Calculated properties

Ba2NiSi3 (No. 189) | DFT-r2SCAN | unit-cell parameter a 11.43 Å | cell length c 3.884 Å | density ρ 4.734 g/cm³ | mean nearest-neighbour distance 2.730 Å; vs expt.: a = 11.392, c = 3.938 Å (293 K)
VPd6In (No. 123) | DFT-HSE06 | maximum site-projected spin moment 1.476 μ_B